DFT results

ordered AlAs0.5Sb0.5 (11-20) (space group R3m), t_film = 6.3 Å | GGA-PBEsol | conduction band minimum below the vacuum level 4.89 eV
ordered Mg0.5Cd0.5Te (11-20) (space group P3m1), t_film = 7.0 Å | GGA-PBE | conduction band minimum below the vacuum level 3.52 eV
AlN, (0001) film, about 15 Å thick | LDA | conduction band minimum below the vacuum level 2.30 eV
CdHgSe2 (space group P3m1), (11-20) surface, 8.7 Å film | GGA-PBEsol | conduction band minimum below the vacuum level 4.54 eV
O1 S3 Sn4, nanosheet | GGA-PBE | conduction band minimum below the vacuum level 3.31 eV
rocksalt gallium nitride (001), t_film = 10.6 Å | r²SCAN | conduction band minimum below the vacuum level 4.42 eV; vs observed: GaN (P63mc): electron affinity 4.11 eV
Mo1 Se1 Te1 (space group Pmn2_1), nanosheet, thickness 1 layer | r²SCAN (remark: doubtful) | conduction band minimum below the vacuum level 4.92 eV
As1 Hg2 I1 (11-20) (space group R3m), t_film = 8.9 Å | LDA | conduction band minimum below the vacuum level 4.20 eV
defect stannite zinc indium selenide (101), t_film = 5.1 Å | HSE06@PBE | conduction band minimum below the vacuum level 4.61 eV
lithium aluminate (001) (space group P4_12_12), t_film = 4.7 Å | PBE0@PBE | conduction band minimum below the vacuum level 1.88 eV
ordered In0.4Ga0.6As (100) (space group I-4m2), t_film = 8.2 Å | r²SCAN | conduction band minimum below the vacuum level 3.92 eV
rocksalt rubidium chloride (001) (space group Fm-3m), t_film = 6.5 Å | GGA-PBE | conduction band minimum below the vacuum level 1.17 eV; vs observed: RbCl (Fm-3m): electron affinity 0.5 eV (film, photoelectric yield with synchrotron radiation)